## ordered Cd$_{0.4}$Zn$_{0.6}$Se (R3m)
r²SCAN+D3(BJ)-ATM results
volume per atom: 24.8 Å3/atom

## Y$_{5}$Ru$_{2}$O$_{12}$ (C2/m)
SevenNet-l3i5 (machine-learned potential) results
volume per atom: 13.4 Å3/atom

## AgGaS2 (P3m1)
PET-OMAD-S (machine-learned potential) results
volume per atom: 18.4 Å3/atom
measured: AgGaS2 (I-42d): volume = 21.30 Å³/atom (diffraction)

## Y$_{3}$Au$_{3}$Ag$_{3}$In$_{2}$Ga (Imm2)
DFT-PBEsol results
volume per atom: 19.9 Å3/atom

## silicon disulfide (C2/c)
HSE06+D3(BJ) results
volume per atom: 23.1 Å3/atom
measured: SiS2 (I-42d): volume = 21.34 Å³/atom (diffraction)

## Hf$_{3}$TiV$_{6}$Mo$_{4}$ (Cm)
PET-MAD-S 1.6 (machine-learned potential) results
volume per atom: 16.0 Å3/atom

## MnFeCo$_{6}$Ni$_{6}$ (P-6)
MEAM (force field) results
volume per atom: 11.2 Å3/atom

## Sn4SiCGe4 (P1)
DFT-r2SCAN results
volume per atom: 23.9 Å3/atom